Simulation summary

| Compound | Space group | Case | measured | Theory | Remark | Result |
|---|---|---|---|---|---|---|
| RbAgZrSeS₂ | Cmcm | - | - | r²SCAN+rVV10 | - | G 22 GPa; tensile modulus 56 GPa |
| Pt₂Ge | P6₃/mmc | - | - | r2SCAN | - | calculated Eg 0.00 eV |
| CaTbTl₂ | P4/mmm | - | - | BEEF-vdW | - | heat of formation -0.33 eV atom⁻¹ |
| LiHCO3 | P21 | - | - | r²SCAN+rVV10 | - | cell volume per atom 9.0 Å^3/atom |
| La₂SmO₄I | P4/mmm | - | - | r2SCAN | - | heat of formation -3.44 eV atom⁻¹ |
| CsIrPtSiAs | Imm2 | - | - | PBEsol | - | G 38 GPa; tensile modulus 93 GPa |
| Ca₄Y₄Mn₃SnNb₄O₂₄ | P1 | - | - | r2SCAN | - | bulk elastic modulus 137 GPa |
| CuMgZn₈S₉Cl (010) | Pmc2₁ | - | - | r²SCAN+rVV10 | - | E_surf 0.15 J/m² |
| CaMg₃Te₄ | R3̄m | - | - | HSE06 | - | calculated Eg^dir 2.79 eV |
| La₂Se₃ | Pnma | - | La2Se3 (I-43d): band gap = 2.3 eV | HSE06 | - | calculated Eg 1.30 eV |
| Sr₂Ga(PO₄)(OH)₄ | I4̄ | - | - | r2SCAN | - | net magnetization 0.00 μ_B/atom |
| PbHg30Be8TcSe40 | P1 | - | - | r²SCAN+rVV10 | - | theoretical density 7.61 g cm⁻³; energy above the lowest-energy combination of other phases 75 meV/atom; cohesive energy of the solid 2.48 eV atom⁻¹ |
| Zr₂N | Fd3̄m | - | - | r2SCAN | - | heat of formation -1.28 eV atom⁻¹ |
| CsTbS2 | R-3m | - | - | r²SCAN+rVV10 | - | bulk elastic modulus 48 GPa |
| K2V(PO4)2 | P-3 | - | K2V(PO4)2 (P4bm): volume = 14.28 Å³/atom (diffraction) | r²SCAN+U | - | cell volume per atom 14.6 Å^3/atom |
| Bi₆Cu₅O₁₂ | P1̄ | - | - | PBEsol | - | net magnetization 0.00 μ_B/atom |
| Ti₇Al₃B₂₀ | P6/mmm | - | - | r2SCAN | - | theoretical density 4.11 g cm⁻³; energy above the lowest-energy combination of other phases 38 meV/atom; cohesive energy of the solid 6.34 eV atom⁻¹; DOS(EF) 0.17 per eV per atom |
| Ba₂ScReO₆ | Fm3̄m | - | - | r2SCAN | - | net magnetization 0.00 μ_B/atom |
| Ni₉As₈ | Fm3̄m | - | - | PBEsol | - | cell volume per atom 15.6 Å^3/atom |
| Ag₆CuMn₅F₃₆ | P1̄ | - | - | r²SCAN+U | - | cell volume per atom 12.7 Å^3/atom |
| Sr₃Nd₄O₉ | C2/m | - | - | r²SCANh | 4f levels left out | calculated Eg 4.08 eV |
| Ca₂CoMnSi₂O₁₀ | P1̄ | - | - | HSE06 | - | cell volume per atom 10.8 Å^3/atom |
| alpha-Eu₂Mo₃O₁₂ | - | - | - | HSE06 | - | calculated Eg 3.13 eV |
| Ru2GaAs | P21 | (100) surface | - | the study of adsorption in HSE06 (starting from r²SCAN+rVV10's structures) | - | energy of carbon adsorption with the Heyd–Scuseria–Ernzerhof (HSE06) functional 2.88 eV |
| Sr₇La₅Os₄O₂₄ | P1 | - | - | r2SCAN | - | maximum local moment m_max 1.30 μ_B; magnetization 0.00 T; Fermi-level spin polarization magnitude 5 %; energy by which FM order is favored over the best competing order -10 meV per magnetic atom |
| ZnMoO₄ | P1̄ | - | density = 4.34 g/cm³ | r2SCAN | - | theoretical density 4.34 g cm⁻³; energy above the lowest-energy combination of other phases -24 meV/atom; cohesive energy of the solid 5.06 eV atom⁻¹ |
| SrGeO3 | Pm-3m | - | - | r2SCAN | - | depth of the hole polaron level 0.89 eV; EST (hole) 0.19 eV |
| Sr₄GeTe₂ (100) | Cc | - | - | r²SCAN+rVV10 | may be polar | E_surf 0.71 J/m² |
| Zn₂GeO₄ (213̄1) | R3̄ | against: CdTe | - | r²SCAN+rVV10 | about 0.3 eV more on a face of like energy | ionisation energy I at the semilocal level 7.39 eV; CBM depth below vacuum (semi-local functional) 4.73 eV |
| Bi₃AsTe₃ | P2₁/m | - | - | HSE06 | - | calculated Eg^dir 0.50 eV |
| Sc2PdAu | Fm-3m | - | - | r2SCAN | - | cell volume per atom 18.6 Å^3/atom |
| NbCo₂ | Fd3̄m | - | - | LDA | - | bulk elastic modulus 279 GPa |